DFT results

We ran r2SCAN on CrTiN [Cmmm, No. 65] and found that its theoretical band-gap energy is 0.00 eV.
When MoZrN2 [P-6m2, No. 187] (+1% (0001) biaxial strain) is calculated with PBE, the theoretical band-gap energy is 0.00 eV.
Measurements on HfO2 (monoclinic, P21/c) at ambient pressure find a band gap of 5.7 eV. We ran GW (G0W0@PBE) on hafnium oxide [P4_2/nmc, No. 137] (at a pressure of 4 GPa) and found that its theoretical band-gap energy is 6.32 eV.
We ran LDA (VWN) on FeCoNi2 [R-3m] (-1.5% biaxial strain in the (0001) plane) and found that its theoretical band-gap energy is 0.00 eV.
We ran PBEsol on Sn3Sr [Pm-3m, No. 221] (cell parameters taken from SrPb3) and found that its theoretical band-gap energy is 0.00 eV.
In experiments on InGaP2 (phase not stated), the band gap is 1.83 eV (p-type). When CuAu-ordered InGaP2 [P-4m2] is calculated with GW (G0W0@PBE), the theoretical band-gap energy is 1.70 eV.
We ran PBEsol on Pt2Mo [Immm, No. 71] (+1.5% shear deformation between [001] and [010]) and found that its theoretical band-gap energy is 0.00 eV.
We ran PBE on scheelite-type potassium perruthenate (+3% (110) biaxial strain) and found that its theoretical band-gap energy is 0.00 eV.
When SnZnO2 [Imma, No. 74] (at a pressure of 4 GPa) is calculated with HSE06@PBE, the theoretical band-gap energy is 1.84 eV.
When HfS2 (P-3m1) is measured, the band gap is 1.96 eV (n-type). When hafnium disulfide [I4_1/amd, No. 141] is calculated with PBE, the theoretical band-gap energy is 0.67 eV.
As measured, unstrained Si3N4 (amorphous) has a band gap of 5.0 eV (298 K). When β-silicon nitride [P6_3/m, No. 176] (+2.4% [1-100] uniaxial strain, lateral dimensions fixed) is calculated with PBEsol, the theoretical band-gap energy is 4.27 eV.
In experiments on TiO2 (phase not stated), the band gap is 3.0 eV (bulk). When titanium dioxide [Fd-3m, No. 227] is calculated with HSE06, the theoretical band-gap energy is 5.06 eV.
We ran PBE0@PBE on sodium peroxide [P-62m, No. 189] and found that its theoretical band-gap energy is 4.58 eV.
We ran PBE0+D3(BJ)-ATM on InSc5N6 [C2/m, No. 12] and found that its theoretical band-gap energy is 2.33 eV.
In the lab, SiC (P63mc) shows a band gap of 3.26 eV (4H polytype). We ran HSE06@PBE on 4H-SiC [P63mc] and found that its theoretical band-gap energy is 3.16 eV.
In the lab, unstrained GeS (orthorhombic layered alpha-GeS, Pnma) shows a band gap of 1.56 eV (300 K, optical absorption). We ran HSE06@PBE on alpha-germanium monosulfide (+2.4% (100) biaxial strain) and found that its theoretical band-gap energy is 1.94 eV.
When WCr2B3 [Amm2] (+2% biaxial strain in the (001) plane) is calculated with r2SCAN, the theoretical band-gap energy is 0.00 eV.
When a 2D sheet of ScGe2SbS5 (in-plane εxx = εyy = +1%) is calculated with PBE, the theoretical band-gap energy is 0.88 eV.
We ran HSE06@PBE on Bi2Sb2Se3STe2 [Pm, No. 6] and found that its theoretical band-gap energy is 0.92 eV.
As measured, MgF2 (P42/mnm) has a band gap of 12.4 eV (reflectance). We ran PBE on fluorite-type magnesium fluoride and found that its theoretical band-gap energy is 6.26 eV.
When PbBeF4 [Pnma, No. 62] is calculated with LDA, the theoretical band-gap energy is 4.98 eV.
We ran PBE on Zr3Ti4N7 [R3m] (+1.5% uniaxial strain along [0001]) and found that its theoretical band-gap energy is 0.00 eV.
We ran r2SCAN on Hf2InKO6 [P4/mmm, No. 123] and found that its theoretical band-gap energy is 0.48 eV.
We ran PBEsol on strontium hydride [Fm-3m, No. 225] and found that its theoretical band-gap energy is 0.53 eV.
When O3-NaCoO2 [R-3m] is calculated with PBE (remark: doubtful), the theoretical band-gap energy is 0.89 eV.
We ran GW (G0W0@PBE) on Zn2HgCdS4 [P3m1, No. 156] and found that its theoretical band-gap energy is 1.23 eV.
When unstrained KF (rocksalt, Fm-3m) is measured, the band gap is 10.7 eV. We ran PBEsol on KF [Fm-3m] (+2% uniaxial strain along [001]) and found that its theoretical band-gap energy is 6.05 eV.
When InCu2ScO4 [P2/m, No. 10] (+0.5% (001) biaxial strain) is calculated with revPBE, the theoretical band-gap energy is 1.17 eV.
When Ba2H3NO6 [P-62m, No. 189] (+3.6% (0001) biaxial strain) is calculated with HSE06@PBE, the theoretical band-gap energy is 4.80 eV.
When cubic lead titanate [Pm-3m, No. 221] is calculated with r2SCAN+rVV10, the theoretical band-gap energy is 1.97 eV.
We ran PBE on Ni2Pt3Fe [Pmmm, No. 47] and found that its theoretical band-gap energy is 0.00 eV.
We ran r2SCAN+rVV10 on SnHfTe4 [P4/mmm, No. 123] (at a pressure of 1 GPa) and found that its theoretical band-gap energy is 0.00 eV.